Simulation summary

r2SCAN+rVV10 run on hexagonal TlNiCl₃ (space group P6₃/mmc, no. 194) finished: B0 = 30 GPa
r2SCAN run on trigonal Ni₃Zr₄S₈ (space group P3m1, no. 156) finished: B0 = 94 GPa
PBE run on rhombohedral InAlO₃ (space group R3c, no. 161) finished: B0 = 168 GPa
r2SCAN run on L12 trinickel silicide finished: B0 = 241 GPa
r2SCAN run on LiCrTi2O6 (space group R3) finished: B0 = 175 GPa
PBE run on gadolinium aluminate perovskite (space group Pnma, no. 62) finished: B0 = 183 GPa; vs lab value: bulk modulus = 203 GPa (perovskite, isotropic aggregate)
r2SCAN+rVV10 run on BaFeSi2O6 (space group I4/mmm) finished: B0 = 86 GPa
r2SCAN run on hexagonal LaPtCd (space group P6̄2m, no. 189) finished: B0 = 89 GPa
r2SCAN run on orthorhombic Ba₄MgO₅ (space group Cmc2₁, no. 36) finished: B0 = 49 GPa
r2SCAN run on hexagonal BaAuPb (space group P6₃/mmc, no. 194) finished: B0 = 40 GPa
r2SCAN+rVV10 run on rhombohedral KTl(CO₃)₂ (space group R3̄, no. 148) finished: B0 = 54 GPa
r2SCAN run on tetragonal TaMo₄Sb₄ (space group I4/m, no. 87) finished: B0 = 126 GPa
r2SCAN run on hexagonal GdPtCd (space group P6̄2m, no. 189) finished: B0 = 102 GPa
r2SCAN run on EuPtAs (space group I41md) finished: B0 = 96 GPa
PBE run on rhombohedral ZrNbMoB₆ (space group R3̄m, no. 166) finished: B0 = 272 GPa
r2SCAN+rVV10 run on rhombohedral actinium oxychloride (space group R3̄m, no. 166) finished: B0 = 33 GPa
r2SCAN+rVV10 run on orthorhombic lutetium oxyiodide (space group Pnma, no. 62) finished: B0 = 44 GPa
r2SCAN+U run on tetragonal Cs₂Ta₂VO₈ (space group P4bm, no. 100) finished: B0 = 104 GPa
r2SCAN run on hexagonal Hf₂BI (space group P6₃/mmc, no. 194) finished: B0 = 91 GPa
r2SCAN run on orthorhombic sodium dihydrogen phosphide (space group Fddd, no. 70) finished: B0 = 5 GPa
r2SCAN+U run on monoclinic ferric phosphate (space group C2/c, no. 15) finished: B0 = 42 GPa; vs lab value: FePO4 (P3121): bulk modulus = 24.2 GPa (high-pressure neutron powder diffraction)
PBE run on B2 LuMg (space group Pm-3m) finished: B0 = 45 GPa
r2SCAN+U run on LiNiSbO4 (space group Imma) finished: B0 = 114 GPa
r2SCAN run on orthorhombic caesium metavanadate (space group Pbcm, no. 57) finished: B0 = 25 GPa; vs lab value: bulk modulus = 62.9 GPa (single crystal, isothermal, linear P-V fit, single-crystal XRD)